Calculated properties

With r2SCAN, we obtain for the (10-10) face of Ca3Si4 (P63/m) (remark: may be polar) a surface energy σ of 0.98 J/m².
With r²SCAN+rVV10, we obtain for YZrAsS5 (P21/c) a density of 4.04 g cm⁻³, a ΔE vs. competing phases of 28 meV per atom and an energy of cohesion of 5.08 eV atom⁻¹.
With r²SCAN+rVV10, we obtain for Ni3GeS5 (Pbca) an average volume per atom of 16.2 A^3/atom.
In the lab, Ba2CoO4 (P21/c) shows an ordered moment of 2.69 μB (monoclinic, single crystal, for Co, 5 K, single-crystal neutron diffraction). With r2SCAN, we obtain for Ba2CoO4 (P21/c) a maximum on-site magnetic moment of 2.90 μ_B, a magnetic polarization J of 0.00 T and an energy by which FM order is favored over the best competing order of -12 meV per magnetic atom.
Calculations on GeSb4Te6S (P-3m1) with rev-vdW-DF2 yield a net spin moment of 0.00 Bohr magnetons per atom.
Experimentally, YPO4 (I41/amd) has a volume of 11.94 Å³/atom (diffraction). Calculations on xenotime YPO4 (I41/amd) with r²SCAN+rVV10 yield an average volume per atom of 11.9 A^3/atom.
Calculations on VSbP (P1) with r²SCAN+rVV10 yield an average volume per atom of 19.0 A^3/atom.
Calculations on Sr7Tc8O24 (Pm-3m) with r2SCAN yield a net spin moment of 0.00 Bohr magnetons per atom.
Calculations on NaPdZn (Amm2) with r2SCAN yield a density of 5.03 g cm⁻³, an energy of cohesion of 2.54 eV atom⁻¹ and a DOS at the Fermi level of 0.297 per eV per atom.
Calculations on Ca2PdZrO6 (P4/mmm) with r2SCAN yield a density of 5.19 g cm⁻³, a ΔE vs. competing phases of 302 meV per atom, an energy of cohesion of 5.44 eV atom⁻¹ and a DOS at the Fermi level of 0.42 per eV per atom.
Calculations on In2Ge3Sb2 (Pmn21) with r²SCAN+rVV10 yield a net spin moment of 0.00 Bohr magnetons per atom.
With r²SCAN+U, we obtain for Mo20O49 (P1) a maximum on-site magnetic moment of 1.63 μ_B, a magnetic polarization J of 0.02 T and an energy by which FM order is favored over the best competing order of -22 meV per magnetic atom.
Calculations on Zn3O2Se (P42/mnm) with r²SCAN+rVV10 yield a calculated electronic band gap of 1.25 eV.
Calculations on Pd2C (P-31m) with r2SCAN yield a density of 9.35 g cm⁻³, a ΔE vs. competing phases of 83 meV per atom, an energy of cohesion of 5.19 eV atom⁻¹ and a DOS at the Fermi level of 0.62 per eV per atom.
With PBEsol+DMFT at 600 K, paramagnetic, we obtain for Mg3MnO4 (Pm-3m) (double counting: following, bands: pbesol, kelvin: 600) a DMFT band gap in the paramagnetic phase of 3.4 eV, a maximum single-axis long-lived local moment of the paramagnetic phase from DMFT of 4.81 μ_B and a largest instantaneous local magnetic moment along one axis from DMFT of 4.83 μ_B.
With r²SCAN+rVV10, we obtain for In8P6S3 (Imm2) a net spin moment of 0.00 Bohr magnetons per atom.
With r²SCAN+U, we obtain for Cu3FeRh4O9 (P-6m2) (remark: the magnetic order is undecided) a net spin moment of 0.00 Bohr magnetons per atom.
Calculations on Ni3Fe2GeO8 (R-3m) with r²SCAN+U yield a modulus of rigidity of 78 GPa and a Young's modulus of 207 GPa.
With r²SCAN+rVV10, we obtain for MgSi2Se5 (I-4m2) an average volume per atom of 24.2 A^3/atom.
With r2SCAN, we obtain for Hf2Ti5 (R-3m) a calculated electronic band gap of 0.00 eV.
With r2SCAN, we obtain for PdSc2O4 (P2/c) a formation energy per atom of -2.80 eV atom⁻¹.
With r²SCAN+U, we obtain for double perovskite La2NiIrO6 a net spin moment of 0.10 Bohr magnetons per atom.
Calculations on ZrPS4Cl (P-1) with r²SCAN+rVV10 yield a density of 2.83 g cm⁻³, a ΔE vs. competing phases of 36 meV per atom and an energy of cohesion of 4.38 eV atom⁻¹.
Calculations on CaBi2ZrS6 (C2/c) with r2SCAN yield a net spin moment of 0.00 Bohr magnetons per atom.
With r2SCAN, we obtain for Ag3InGeO5 (P-1) a formation energy per atom of -1.05 eV atom⁻¹.
With r²SCAN+U, we obtain for Cu2TiO5 (Cmcm) a calculated electronic band gap of 1.06 eV.
With HSE06, we obtain for Be2SbO3F (R3) a calculated electronic band gap of 5.39 eV.
In experiments on MgAl2O4 (Fd-3m), the shear modulus is 106 GPa (294 K, impulse excitation of vibration). In experiments on MgAl2O4 (spinel, Fd-3m), the Young's modulus is 237.9 GPa (ceramic, sintered, about 5% porosity). With r2SCAN, we obtain for MgAl2O4 (Cmmm) a modulus of rigidity of 75 GPa and a Young's modulus of 194 GPa.
Calculations on Be3CrN4 (Pmn21) with r2SCAN yield an average volume per atom of 8.2 A^3/atom.
Calculations on Ba2NiAs2 (Ccce) with r2SCAN yield a net spin moment of 0.00 Bohr magnetons per atom.
Calculations on Ti2VSiP5 (C2/m) with r²SCAN+rVV10 yield a density of 4.07 g cm⁻³, an energy of cohesion of 4.73 eV atom⁻¹ and a DOS at the Fermi level of 0.384 per eV per atom.
With r2SCAN, we obtain for YNiC2 (P4/nmm) a calculated electronic band gap of 0.00 eV.